Calculated properties

- A-type scandium(III) oxide, uniaxial strain ε = +1.2% along [11-20]: PBEsol theoretical bandgap energy 3.42 eV; vs experiment: unstrained Sc2O3 (bixbyite, Ia-3): band gap 6.3 eV
- SrPbTi2O6 (space group P4mm): PBE theoretical bandgap energy 1.69 eV; vs experiment: Pb0.5Sr0.5TiO3 (alloy): optical gap 3.55 eV (film)
- LiCa4GaAs4 (space group Cm), +0.8% uniaxial strain along [001]: PBE theoretical bandgap energy 0.25 eV
- HfZr (space group No. 164): optB86b-vdW theoretical bandgap energy 0.00 eV
- chalcopyrite MgSiN2 (space group I-42d), +1% uniaxial strain along [001]: HSE06@PBE theoretical bandgap energy 4.76 eV; vs experiment: unstrained MgSiN2 (wurtzite-type superstructure, orthorhombic, Pna21): band gap 5.6 eV (powder, X-ray absorption and emission spectroscopy)
- SnSi9 (space group I-4m2), +0.5% uniaxial strain along [001]: PBE0 theoretical bandgap energy 1.52 eV
- ZnLu2O4 (space group No. 139), in the unit cell of ZnLa2O4: PBEsol theoretical bandgap energy 0.21 eV
- NaSr3BiO6 (space group No. 167): PBE theoretical bandgap energy 1.76 eV
- SnSiC2 (space group P63mc), +3% shear strain between [1-100] and [0001]: GW (G0W0@PBE) theoretical bandgap energy 1.68 eV
- Pb2TiZrO6 (space group No. 99): PBEsol theoretical bandgap energy 1.68 eV
- HfSSe (space group No. 160), uniaxial strain ε = +2% along [1-100]: PBE0 theoretical bandgap energy 1.72 eV
- Si2GeSn (space group P-4m2), +2% biaxial strain in the (001) plane, other dimensions held: revPBE theoretical bandgap energy 0.00 eV
- Au3Br2I (space group No. 139): PBE+D3 theoretical bandgap energy 0.00 eV
- HfTa2VSi4 (space group No. 25): PBE theoretical bandgap energy 0.00 eV
- PbSiGe2 (space group P-4m2): rev-vdW-DF2 theoretical bandgap energy 0.00 eV
- Al2NP (space group R3m), +2.4% biaxial strain in the (0001) plane: HSE06 theoretical bandgap energy 0.36 eV